Calculations on Ta2Pt in I4/mcm with rVV10 yield a calculated energy gap of 0.00 eV.
Experimentally, unstrained Au5Sn (R32) has a volume of 17.88 Å³/atom (diffraction). Calculations on zeta′-Au5Sn (-3% biaxial strain in the (0001) plane) with GGA-PBEsol yield a mean atomic volume of 17.4 Å3/atom.
Calculations on Pt6InSb in P4/mmm, no. 123 with PET-OMat-S (machine-learned potential) yield a mean atomic volume of 16.8 Å3/atom.
With MACE-MPA-0 (machine-learned potential), we obtain for AuInSnTe4 in I-4, no. 82 a lowest optical-branch frequency at the BZ center (negative for an imaginary mode) of 29.41 cm^-1.
With PET-OMat-S (machine-learned potential), we obtain for La9Co2Sn3 in P-3m1, no. 164 a second-order elastic constant C44 of 18.50 GPa, a Hill-averaged Poisson ratio of 0.280, a polycrystalline longitudinal sound velocity of 3.149 km/s, a polycrystalline transverse sound velocity of 1.742 km/s and a Θ_D (elastic) of 184.3 K.
Calculations on TiInF6 in R-3m, no. 166 with HSE yield a maximum local spin moment of 0.503 μB.
Calculations on MgCdHgSe3 in C2221, no. 20 with r²SCAN yield a theoretical density of 5.638 g/cc, a mean NN distance of 2.601 Å, a cell parameter a of 6.094 Å, a cell length b of 18.19 Å, a unit-cell edge length c of 6.102 Å and a ⟨d_NN⟩ (Se site, 4-fold coordination) of 2.637 Å.
With PET-OMat-S (machine-learned potential), we obtain for SrAg2Al3 in P6/mmm, no. 191 a second-order elastic constant C44 of 43.13 GPa, a Hill-averaged Poisson ratio of 0.263, a polycrystalline longitudinal sound velocity of 4.728 km/s, a polycrystalline transverse sound velocity of 2.679 km/s and a Θ_D (elastic) of 323.5 K.
Calculations on Cu3SbTe4 in Pmm2, no. 25 (Amm2 order) with PET-OMat-S (machine-learned potential) yield a ΔH_f of -0.03 eV/atom.
With r2SCAN+D3(BJ), we obtain for C4H8I4Sn in P-421c, no. 114 (remark: without LO-TO splitting) an ω_max(Γ) of 3169 cm^-1.
Calculations on Pd2Pt4Ge3 in Amm2, no. 38 with GGA-PBEsol yield a density of states N(E) averaged over approximately E_F ± 0.2 eV of 0.224 states/eV per atom.
Calculations on MnNi5Ga6 in Immm, no. 71 with PBEsol+DMFT (remark: not the ground state) yield a max. long-lived d moment (PM state) of 1.713 μB, a largest unscreened (instantaneous) d-shell local moment of 2.463 μB and a quasiparticle mass renormalization of 2.405.
With MACE-MPA-0 (machine-learned potential), we obtain for ScBiO2 in R-3m, no. 166 a K_0 of 129 GPa.
Calculations on FeTeCl7 in P1 with HSE06+D3(BJ) yield a net magnetization of 0.56 μB per atom.
Calculations on Nb2RuAg3 in P63/mmc, no. 194 with HSE yield a ΔH_f of 0.58 eV/atom.
With r2SCAN+rVV10, we obtain for C14H8N2 in P21, no. 4 (remark: doubtful: this method may have relaxed the cell to another structure than the given one) a directionally averaged hole effective mass (harmonic mean) of 2.939 m_0.